Tl$_2$Zn$_3$Te$_4$ (C2/c, No. 15) by HSE06 hybrid DFT => calculated E$_{gap}$ 1.93 eV
CaZnSi7P2 (P21/m) by HSE06 hybrid DFT => calculated E$_{gap}$ 0.35 eV
Ir$_2$Te$_3$ (Pbcn, No. 60) by HSE06 hybrid DFT => calculated E$_{gap}$ 0.00 eV
GeAs$_2$Te$_4$ (R$\bar{3}$m, No. 166) by HSE06 hybrid DFT => calculated E$_{gap}$ 0.45 eV
Cs$_2$Li$_2$SnO$_4$ (P$\bar{1}$, No. 2) by HSE06 hybrid DFT => calculated E$_{gap}$ 4.33 eV
Zn$_2$In$_2$RhVO$_9$ (C222$_1$, No. 20) by HSE06 hybrid DFT => calculated E$_{gap}$ 2.65 eV
ThGe (Cmcm) by r2SCAN meta-GGA => calculated E$_{gap}$ 0.00 eV
beta-MgMoO$_4$ by HSE06 hybrid DFT => calculated E$_{gap}$ 5.20 eV [experiment: optical gap 4.97 eV (the energy at which the edge's Urbach tails converge, from 100 to 500 K, by optical absorption, on a single crystal)]